Simulation summary

Q: What does DFT (LDA) give for hexagonal ZnGeN2 (P-6m2, hexagonal)?
A: The formation energy from the elements is 0.41 eV atom⁻¹.

Task: estimate the rVV10 result for monoclinic Pb4SSeTe2 (Pm, monoclinic).
Answer: formation energy from the elements -0.47 eV atom⁻¹

Q: What does DFT-PBEsol give for orthorhombic Nb2ZrGeO8 (Pmm2, orthorhombic)?
A: The formation energy from the elements is -2.50 eV atom⁻¹.

Q: What does DFT (r2SCAN) give for InAlN2 (P-4m2)?
A: The formation energy from the elements is -0.77 eV atom⁻¹.

Measurements on PtSi (Pnma) find a formation enthalpy of -120 kJ/mol (298.15 K).
Q: What does PET-OMAD-S (machine-learned potential) give for cubic PtSi (F-43m, cubic)?
A: The formation energy from the elements is -0.32 eV atom⁻¹.

Task: estimate the DFT (LDA) result for RuCo2PtSi8 (P2/m) (remark: doubtful: it includes the strain energy of another functional's geometry).
Answer: formation energy from the elements -0.51 eV atom⁻¹

Task: estimate the SevenNet-0 (machine-learned potential) result for Ru2Co3Zn5 (P-6m2).
Answer: formation energy from the elements 0.05 eV atom⁻¹

Q: What does DFT (r2SCAN) give for rhombohedral Ag3Au3Sn2 (R3m, rhombohedral) (remark: doubtful: it includes the strain energy of another functional's geometry)?
A: The formation energy from the elements is 0.04 eV atom⁻¹.